First-principles data

| crystal | space group | case | theory | remark | result | experiment |
|---|---|---|---|---|---|---|
| PbSb2Te4 | R-3m, #166 | - | rev-vdW-DF2 | - | mass per unit volume 6.864 g/cc; average nearest-neighbor distance 3.109 Å; unit-cell edge length a 4.393 Å; lattice constant c 41.74 Å; mean bond length between the Pb site and its 6 nearest neighbours 3.228 Å | a = 4.35, c = 41.712 Å (X-ray diffraction) |
| Sb4S3SeTe2 | - | sheet, +4% uniaxial strain along a shortest lattice vector, other dimensions held | PET-OMat-S (machine-learned potential) | without LO-TO splitting | ω_max(Γ) 236 cm⁻¹ | - |
| Ba3SrBi2 | Immm, #71 | - | PET-OMat-S (machine-learned potential) | - | cell volume per atom 45.3 A^3/atom | - |
| La3Se4Br | C2/m, #12 | - | DFT-PBEsol | - | average distance from the La site to the atoms in its nearest-neighbour shell 3.127 Å | - |
| ScGaN2 | P4/mmm, #123 | - | DFT-PBEsol | - | ΔHf -1.05 eV/atom | - |
| CuMnSe2 | R-3m, #166 | - | DFT (LDA) | doubtful: it includes the strain energy of another functional's geometry | ΔHf -0.08 eV/atom | - |
| FeAlNAs | P3m1, #156 | - | PW91 | not the ground state | density of states within about 0.2 eV of the Fermi energy 0.812 states/eV per atom; mean magnitude of the group velocity on the Fermi surface 2.955 10⁵ m/s; spin polarisation in the vicinity of the Fermi level -46.99 %; maximum local spin moment 3.013 μB | - |
| Sr2CdTeS6 | I4/m, #87 | - | DFT (LDA) | doubtful: it includes the strain energy of another functional's geometry | ΔHf -0.92 eV/atom | - |
| ScCu2InO4 | P-3m1 | -2% biaxial strain in the (0001) plane | DFT-PBE | - | cell volume per atom 13.3 A^3/atom | - |
| indium monoselenide (InSe) | - | freestanding sheet, uniaxial ΔL/L0 = +2.4% along the in-plane direction orthogonal to a shortest lattice vector | PET-OMAD-S (machine-learned potential) | - | ΔE vs. the undeformed cell 2.802 meV/atom; 2D uniaxial stress σ (positive in tension) 1.071 N/m | - |
| HfTi3O8 | Cm, #8 | biaxially strained by +3.6% in the (001) plane, cell otherwise fixed | DFT-HSE06 | - | calculated minimum direct band gap 4.039 eV | - |
| VNbC2 | P-6m2, #187 | - | MACE-MPA-0 (machine-learned potential) | - | min. optical phonon freq. at Γ (imag. as negative) 146.0 cm⁻¹ | - |
| Se2S | C2 | -1% biaxial strain in the (001) plane | HSE06@PBE | - | calculated E_gap 1.51 eV | - |
| Ba2TiSnO6 | P4/mmm, #123 | at p = 8 GPa | LAK | doubtful | harmonic average of the effective mass of holes over crystal directions 1.162 m_0 | - |
| PrTiO2S | P4/mmm | - | LAK | not the ground state | magnetization M 0.50 μ_B/atom | - |
| InGa3Al2N6 | P3m1 | +1.5% biaxial strain in the (0001) plane | PBE0@PBE | - | calculated minimum direct band gap 2.862 eV | - |
| CdSn5Se6 | Cmm2, #35 | - | rev-vdW-DF2 | - | cell volume per atom 27.5 A^3/atom | - |
| Ti2GaAl | Cmmm, #65 | biaxially strained by +1.5% in the (100) plane, cell otherwise fixed | DFT-PBE | - | calculated E_gap 0.00 eV | - |
| Pb2SSe | Imma, #74 | - | PET-OMAD-S (machine-learned potential) | - | cell volume per atom 27.1 A^3/atom | - |
| InGaN2 | P3m1, #156 | - | DFT-PBEsol | - | Hill-averaged shear modulus GH 71.28 GPa; polycrystalline Young's modulus (Hill) 185.2 GPa; elastic constant C11 248.1 GPa; elastic constant C12 105.7 GPa; elastic constant C13 91.77 GPa | - |
| Na2TaNbO6 | R3, #146 | - | DFT-r2SCAN | doubtful | harmonic average of the effective mass of holes over crystal directions 4.698 m_0 | - |
| Ru2NiGe2Si | P3m1, #156 | at p = 9 GPa | DFT-PBEsol | - | relative change in volume ΔV/V0 -3.746 % | - |
| La2PtSi6 | Amm2, #38 | - | DFT-r2SCAN | doubtful: it includes the strain energy of another functional's geometry | ΔHf -0.54 eV/atom | - |
| Sc4ZnPb | P-6m2, #187 | - | DFT-PBE | - | density of states within about 0.2 eV of the Fermi energy 1.386 states/eV per atom | - |